Calculated properties

ordered Cd0.2Hg0.8S (Cm, #8), (010) facet, film 4.2 angstroms in thickness by LDA => ionization energy 5.8 eV
GaNi2Zr, slab model of the (110) surface, thickness ~8 Å, Al replacing the outermost Ga atoms by PBEsol => mean distance to the nearest neighbour 2.505 Å, height between the outermost atoms 6.802 Å, distance from a replaced site to the nearest atom of the rest of the film 2.496 Å
NbRhNi4 (F-43m), Ta substituting for Nb, 1 in 4 by r²SCAN => lattice constant a 6.596 Å, mean distance from the doped site to its 16 nearest neighbours 2.763 Å, change in volume per atom -0.079 %
Ag5MgSr, slab model of the (100) surface, thickness ~7 Å, Au replacing the outermost Ag atoms by r²SCAN (remark: doubtful) => density of states within about 0.2 eV of the Fermi level 0.402 states/eV per atom
ZrNi2Si2 (P4/nmm), (100) surface, 3.8 Å film by PET-OMat-S (machine-learned potential) => surface energy 1.8 J/m2
ZnBa2As2 (C2/c, #15), Ga atom occupying a Zn lattice site, 1-in-6 replacement by PBEsol => lattice constant a 9.430 Å, lattice constant b 13.33 Å, lattice constant c 6.517 Å, mean distance from the doped site to its 4 nearest neighbours 2.565 Å, change in volume per atom -0.016 %
WNbGe2Si2 (P4mm, #99) by HSE06 => density of states within about 0.4 eV of the Fermi level 0.210 states/eV per atom
open-framework Si (Si24) by GFN1-xTB (tight binding) => volume 24 Å³/atom; vs experiment: Si (Fd-3m): volume 20.02 Å³/atom (298 K, diffraction)
ordered Ba0.75Ca0.25Te (P2/c, #13), neutral interstitial Ba, 32-atom supercell by r2SCAN+D4 => calculated widest gap near the Fermi level 1.798 eV, calculated gap between filled and empty levels 0.000 eV
PdNb8, slab model of the (001) surface, thickness ≈ 14 Å, indexed as {110} in the underlying cubic cell by PBEsol => calculated band gap 0.0 eV
ordered Cd0.25Zn0.75Se (Pmm2, #25), neutral Zn vacancy (site 1 of 2), relative to the pure elements, supercell of 32 atoms by r2SCAN+rVV10 => formation energy 3.7 eV
Ni2PtIrZr4Ge8 (Cm, #8) by MACE-MPA-0 (machine-learned potential) => volume 18 Å³/atom
AlAgZr (Cmcm, #63), (100) facet, film 9.3 angstroms in thickness by HISS (remark: doubtful: it includes the strain energy of another functional's geometry) => surface energy 1.7 J/m2
ordered Ag2Te0.5Se2.5 (I4/m, #87), S atom occupying a Se lattice site (next to 5 Ag and 1 Te), 1-in-15 replacement by r2SCAN+SOC => density of states within about 0.4 eV of the Fermi level 0.460 states/eV per atom
Sn4WTi15C8P4 (P3m1, #156) by HISS => density of states within about 0.4 eV of the Fermi level 0.269 states/eV per atom
ZnCu2I4 (I-42m, #121), (101) facet, film 10.6 angstroms in thickness by PET-MAD-S 1.6 (machine-learned potential) => surface energy 0.1 J/m2
SrGe2 (Pnma, #62), neutral Sr vacancy (11-fold site), germanium-rich, 24 atoms/cell by PBEsol => formation energy 2.2 eV
Ag2HgBr4 (I-4) by HSE06 => density 5.168 g/cm³, mean distance to the nearest neighbour 2.674 Å, lattice constant a 6.152 Å, lattice constant c 12.49 Å, mean distance from Ag to its 4 nearest neighbours 2.725 Å
BiIn3Au3Sb2 (P3m1, #156) by HSE06 (remark: doubtful) => density of states within about 0.4 eV of the Fermi level 0.376 states/eV per atom
NbInO4 (P2/c, #13), Ir atom occupying a Nb lattice site, 1-in-4 replacement by HSE06 => lattice constant a 4.822 Å, lattice constant b 5.772 Å, lattice constant c 5.150 Å, mean distance from the doped site to its 6 nearest neighbours 1.962 Å, change in volume per atom -0.585 %
Sn2Zn13Pt20Mg5 (I4, #79), dopants on nearby sites by HSE06 (remark: doubtful: it includes the strain energy of another functional's geometry) => interaction energy of the pair (negative for attraction) 0.223 eV
NbVO4 (I41/a, #88) by BEEF-vdW (remark: doubtful: it includes the strain energy of another functional's geometry) => formation energy -2.4 eV/atom
GaZnAgS3 (Cm, #8), (010) facet, film 9.5 angstroms in thickness by PBEsol => ionization energy 5.9 eV
Mn5B3 (Fmmm, #69), neutral B vacancy (9-fold site), 32-atom supercell by BEEF-vdW => density of states within about 0.4 eV of the Fermi level 0.851 states/eV per atom, spin polarisation near the Fermi level 41.10 %, net spin moment of the cell 28.35 μB, largest spin moment on one atom 1.716 μB
Ba4Ti3O10 (Fmm2), H substituting for O (site 2 of 4), 1 in 20 by r²SCAN => lattice constant a 5.663 Å, lattice constant b 29.55 Å, lattice constant c 5.663 Å, mean distance from the doped site to its nearest neighbour 2.283 Å, change in volume per atom -0.386 %
wurtzite-stannite ZnCu2GeS4, Te atom occupying a S lattice site (site 2 of 3), 1-in-16 replacement by HSE06 => calculated widest gap near the Fermi level 1.523 eV, calculated gap between filled and empty levels 1.523 eV; vs experiment: undoped ZnCu2GeS4 (orthorhombic, Pmn21): band gap 2.1 eV
NiTiSi (P-62m, #189), Ga atom occupying a Si lattice site (next to 3 Ni and 6 Ti), 1-in-9 replacement by r²SCAN => density of states within about 0.4 eV of the Fermi level 0.624 states/eV per atom
Sn2Pd4MgSr (R-3m, #166), (11-20) facet, film 4.5 angstroms in thickness by rev-vdW-DF2 => work function 3.9 eV
CuScMg2 (I4/mmm, #139), (100) facet, film 4.5 angstroms in thickness by PBEsol => work function 3.5 eV
ZnMg5 (P4/mmm, #123), (110) facet, film 11.2 angstroms in thickness by PET-OMat-S (machine-learned potential) => surface energy 0.6 J/m2
AlCo2Mo (Fm-3m, #225), (110) facet, film 6.2 angstroms in thickness by HSE06 => calculated band gap 0.0 eV
Hf5ScAu8 (Amm2) by r²SCAN (remark: doubtful: the average over energy may be far from the value at the Fermi level itself, and can even change the other way) => density of states within about 0.4 eV of the Fermi level 0.549 states/eV per atom